Calculated properties

## LuH2I (R-3m, #166)
LDA results
computed band gap: 0.93 eV

## AuZn3 (Pm-3m, #221)
HISS results
computed band gap: 0.00 eV
expt.: AuZn3 (primitive cubic, Pm-3n): band gap = 0 eV (a metal, no gap)

## Ti3Ru5 (P-6m2, #187)
HSE06 results
computed band gap: 0.00 eV

## HfAuAgZn (F-43m, #216), with the lattice vectors of HfAuCuZn
HSE06 results
computed band gap: 0.00 eV

## HfFe5 (F-43m, #216), under uniaxial strain of +1.2% in the [110] direction
GGA-PBEsol results
computed band gap: 0.00 eV

## Cd2Zn3S2Se3 (Imm2, #44), (001) in-plane biaxial strain of +1.5%
TASK results
computed band gap: 2.49 eV

## NiAs-type cobalt monosulfide
HSE06 results
computed band gap: 0.00 eV

## NaCl-type barium monotelluride
HSE06 results
computed band gap: 2.34 eV

## Ba2LaTaO6 (C2/m)
mBJ results
computed band gap: 4.87 eV

## Ta2NbCN2 (Imm2, #44)
N12 results
computed band gap: 0.00 eV

## ordered CaS0.25Se0.75 (Cmmm, #65)
B3PW91 results
computed band gap: 3.46 eV

## YScAs2O8 (I-4m2, #119)
HSE06 results
computed band gap: 6.02 eV

## ordered AlAs0.25Sb0.75 (R3m, #160), with the lattice vectors of Ga4AsSb3
HSE06 results
computed band gap: 1.12 eV

## ordered Sc0.875Ga0.125N (P4/mmm, #123)
SG4 results
computed band gap: 0.00 eV

## K3NaSe4O10 (Pm), on the lattice of K3NaS4O10
DSH results
computed band gap: 4.80 eV

## SrRuZnH6 (R3m, #160)
PBE0 results
computed band gap: 4.27 eV

## ordered ZnS0.4Se0.6 (Imm2, #44), under uniaxial strain of +2.4% in the [010] direction
r2SCAN50 results
computed band gap: 5.19 eV
expt.: ZnS0.4Se0.6 (alloy, F-43m): band gap = 2.83 eV (film, optical transmittance)

## Al3PAsSb (Imm2, #44)
HSE06 results
computed band gap: 1.72 eV

## GePb4C4Sn (I-4)
r²SCAN results
computed band gap: 0.00 eV

## BaSrTiS4 (P21/m)
DD-RSH-CAM results
computed band gap: 3.94 eV

## V2Sn (I4/mmm, #139)
OFR2 results
computed band gap: 0.00 eV

## chalcopyrite ZnSiAs2 (I-42d), at 3 GPa
DD-RSH-CAM results
computed band gap: 1.63 eV
expt.: ZnSiAs2 (I-42d) at ambient pressure: band gap = 1.7 eV

## SrMn2Sb2 (P-3m1, #164), (0001) in-plane biaxial strain of +2%
HISS results
remark: not the ground state; doubtful: it relaxed to a cell whose proportions differ from the given one's by over 8%
computed band gap: 0.47 eV

## MgGa4O7 (C2/c, #15), pressure: 3 GPa
TASK results
computed band gap: 4.74 eV

## Ta3Nb3Mo2WMn3 (Imm2, #44)
r2SCAN-L results
computed band gap: 0.00 eV

## Cu2NiCo (P4/mmm, #123)
r2SCAN-L results
computed band gap: 0.00 eV

## MgAg2SiSe4 (I-42m)
vdW-DF-cx results
computed band gap: 0.78 eV

## InSbSe3 (Cmc21), -1.5% uniaxial strain along [100]
HSE06+D3(BJ) results
computed band gap: 0.81 eV
expt.: unstrained InSbSe3 (α, orthorhombic): band gap = 1.1 eV

## Pb2NiN2 (Fmmm, #69)
LDA results
computed band gap: 0.00 eV

## SnSiS2Se2 (C2, #5)
TASK results
computed band gap: 2.55 eV

## ordered Cd0.25Zn0.75O (Amm2, #38)
PBEsol+D3(BJ) results
computed band gap: 0.43 eV
expt.: Cd0.25Zn0.75O (alloy, P63mc): band gap = 2.46 eV (film, near-band-edge luminescence)

## CaMgZn2Al2 (P-3m1, #164), with the lattice vectors of BaMgZn2Al2
PBEsol+D3(BJ) results
computed band gap: 0.00 eV